Simulation summary

formula, space group, case, theory, remark, top zone-centre optical mode [cm⁻¹], lab value
Li2BaSrSb2, P-3m1, on the lattice of Li2BaCaSb2, DFT (PBEsol), without LO-TO splitting, 371, -
sulfur, P3221, "+1.5% uniaxial strain along [0001], other dimensions held", HSE06+D3, without LO-TO splitting, 521, "unstrained S (orthorhombic S8, Fddd): highest zone-centre phonon 470 cm⁻¹ (powder, Raman)"